Calculated properties

formula	symmetry	case	measured	theory	remark	result
FeCo3Zn4O8	Cm	-	-	PBE+U	-	cell volume per atom 12 Å³/atom
La2YAl3O9	P4/mmm	-	-	PBEsol	doubtful	orientationally averaged effective hole mass (harmonic average) 1.387 m_e
Hf$_{3}$MoS$_{8}$	P-3m1	-	-	rVV10	-	second-order elastic constant C$_{33}$ 47.27 GPa; second-order elastic constant C$_{44}$ 12.18 GPa; Poisson's ratio from the Hill-averaged bulk and shear moduli 0.232
Li$_{2}$NbO$_{6}$Ta	R-3	(0001) plane strained biaxially by +0.8%	-	PBEsol	-	relative change in the (0001) interplanar spacing -0.576 %
AlBGa$_{2}$N$_{4}$	Pm	-	-	LDA	-	orientationally averaged effective hole mass (harmonic average) 0.622 m_e
Pd	-	-	C44 71.73 GPa (single crystal, 300 K)	r²SCAN	-	second-order elastic constant C$_{44}$ 61.21 GPa
As$_{2}$GaIn	P3m1	(11-20) plane strained biaxially by +1.5%	-	PBE	-	strain energy E$_{s}$ 3.929 meV atom⁻¹; ⟨σ$_{∥}$⟩ (tension positive) 1.599 GPa
GaSb	-	(001) plane strained biaxially by +4.5%	GaSb (F-43m): highest zone-centre phonon 226 cm⁻¹ (by Raman scattering, on a bulk sample)	PW91	without LO-TO splitting	highest phonon wavenumber at q = 0 (without LO–TO splitting) 199 cm^-1
LuNi$_{2}$O$_{5}$Sr	Pmma	-	-	PBE+U	-	largest local spin magnetic moment μ$_{spin}$ 1.590 μ_B
K2PbSnO3	C2	+2% biaxial strain in the (001) plane	-	PBE+D3(BJ)	-	theoretical E$_{g}$^dir 1.291 eV
KSrZrNbO6	P42/mmc	-	-	PBEsol	-	relative energy vs. F-43m ordering 7.857 meV atom⁻¹
GeO$_{6}$Si$_{2}$	C222	[100] axis strained uniaxially by +1%	-	HSE06@PBE	doubtful: the step to a band edge, which was taken from another method's bands, may not hold here	theoretical VBM–CBM gap 6.7 eV